Calculated properties

beta-niobium oxynitride
functional: an optimally tuned hybrid with spin-orbit coupling
calculated E_g: 2.44 eV
experimental value: NbON (P21/c): optical gap 2.1 eV (at an unstated temperature, on a film)

Tl3AsTe3 (R3m, No. 160)
functional: DFT (r2SCAN)
calculated E_g: 0.46 eV

ordered CaSe0.25S0.75 (I-43m, No. 217)
functional: an optimally tuned hybrid with spin-orbit coupling
calculated E_g: 3.99 eV

Lu2CdSe4 (Fd-3m, No. 227), start: HSE06
functional: GW (G₀W₀@HSE06)
calculated E_g: 2.20 eV

α-bismuth monoiodide (C2/m, No. 12)
functional: HSE06+D3
calculated E_g: 1.08 eV
experimental value: band gap 0.17 eV (roughly, a direct gap, at 80 K, by angle-resolved photoemission, on a single crystal)

BeHPO4·H2O (Cc, No. 9)
functional: hybrid DFT (HSE06)
calculated E_g: 7.42 eV

fergusonite LaNbO4 (C2/c)
functional: hybrid DFT (HSE06)
calculated E_g: 5.36 eV
experimental value: band gap 4.35 eV (monoclinic fergusonite, powder, UV-vis diffuse reflectance)

CaCd4O5 (I4/m, No. 87)
functional: hybrid DFT (HSE06)
calculated E_g: 1.63 eV

Cs3Sb2I6Cl3 (P-3m1)
functional: an optimally tuned hybrid with spin-orbit coupling
calculated E_g: 2.67 eV

Nb(BF4)F4 (P2/c, No. 13)
functional: DFT (r2SCAN)
calculated E_g: 4.82 eV

Cu3ScSe3 (R-3)
functional: DD-r2SCANH with spin-orbit coupling
calculated E_g: 1.41 eV

CsFeF4 (P4/mbm, No. 127)
functional: r2SCAN+U
calculated E_g: 3.62 eV

Cs2PtAs2 (Cmcm, No. 63)
functional: DFT-PBE
calculated E_g: 0.80 eV

NiGa3 (P4/mmm, No. 123)
functional: DFT (r2SCAN)
calculated E_g: 0.00 eV

RbCoO2 (Cmcm, No. 63)
functional: hybrid DFT (HSE06)
calculated E_g: 3.94 eV

calcite-type gallium borate
functional: r2SCAN0
calculated E_g: 7.82 eV